First-principles data

Compound, Space group, Theory, Remark, Result, measured
BaCoF₄, #36, B3LYP, in its own antiferromagnetic order, net spin moment 0.00 μ_B/atom, -
Cs₂Cd₃Te₄, #72, PBE+D3, -, unit-cell edge length a 6.728 Å; lattice parameter b 13.107 Å; unit-cell parameter c 15.419 Å, "a = 6.667, b = 13.01, c = 15.39 Å (diffraction, on the paper's own axes)"